Calculated properties

Within r2SCAN meta-GGA, MgZnBr4 (I41cd) is found to have a mean atomic volume of 32.6 Å^3/atom. Within r²SCAN+rVV10, tetragonal Cd4Mn5Te9 (I-4m2) is found to have a bulk modulus K of 42 GPa. rhombohedral ordered Mg0.5Zn0.5TiO3 (R3) was studied in r²SCAN with the gap of HSE06, with independent particles, where its largest principal static electronic refractive index n(0) equals 2.17 and its oscillator energy in the single-oscillator model of refractive index dispersion equals 8.2 eV. oP10-B4Cr was studied in phonons alone in r²SCAN, at 300 K, where its r2SCAN electron mean free path at room temperature, including any spin-orbit correction equals 31.8 nm and its phonon-limited electrical resistivity at room temperature (r2SCAN, including any spin-orbit correction) equals 15.88 uOhm cm. Within Boltzmann equation in r²SCAN+rVV10, cubic PtSSi (P213) (temperature: 300) is found to have a mean phonon thermal conductivity κ_ph at room temperature calculated using r2SCAN with van der Waals corrections of 45.0 W m-1 K-1, a lattice thermal conductivity along the least conductive direction at room temperature (BTE, r2SCAN) of 45.03 W m-1 K-1, a max/min LTC anisotropy at room temperature (DFT-r2SCAN + BTE) of 1.00, a mean relative spectral width of the phonon modes at room temperature from Boltzmann transport theory at the r²SCAN level of 0.20 % and a coherence fraction κ_C/(κ_P + κ_C) at room temperature from r2SCAN BTE calculations of 0.00 %. Within phonons at Γ and the response to a field (r²SCAN+rVV10), cubic BiRhSe (P213) (temperature: 600, bands: hse06, carriers: electrons, doping: 19) is found to have an AMSET input static dielectric constant ε_0 of 34.6 and an effective polar optical phonon energy of 20 meV. Within r²SCAN+rVV10, tetragonal Al2MgSe4 (I-42m) is found to have a bulk modulus K of 43 GPa. A (111) slab of cubic TiV2W (Fm-3m) was studied in r2SCAN meta-GGA, where its specific surface energy equals 2.45 J/m². tetragonal ordered Mg0.5Zn0.5S (I-42d) was studied in HSE06 hybrid DFT, where its theoretical minimum direct band gap equals 3.94 eV. Within r²SCAN+rVV10 with independent particles and HSE06's gap, monoclinic Ba16GeO17 (P21/m) (gap: HSE06, wavelength: 589, thickness: 500) is found to have a spread of the absorption onset energy E_onset between polarisations of 1.55 eV, an optical absorption coefficient α at 589 nm of 2.20 per μm, a theoretical maximum solar cell efficiency for a film 500 nm thick of 25.3 % and an independent-particle electronic dielectric constant of 4.00. InAlN2 (I-42d) was studied in r2SCAN meta-GGA, where its net magnetic moment μ equals 0.00 Bohr magnetons per atom. Within r2SCAN meta-GGA, La2Ti2O5S2 (I4/mmm) is found to have a net magnetic moment μ of 0.00 Bohr magnetons per atom. monoclinic B2BeS6Si (C2) was studied in r²SCAN+rVV10, where its shear modulus equals 60 GPa and its elastic modulus (E) equals 144 GPa. C15 LaMg2 was studied in GGA-PBEsol, where its mean atomic volume equals 27.3 Å^3/atom. In experiments on it, the volume is 28.14 Å³/atom (diffraction). Ba11Zr5Sb6O33 (R3m) was studied in r²SCAN with independent particles and HSE06's gap, at long wavelengths, where its independent-particle birefringence Δn in the long-wavelength limit equals 0.021 and its long-wavelength refractive index (IPA) equals 2.15. tetragonal Cu2HgTe4Ti (P-42m) was studied in r2SCAN meta-GGA, where its density ρ equals 6.29 g/cm3 and its atomisation energy per atom equals 3.18 eV per atom.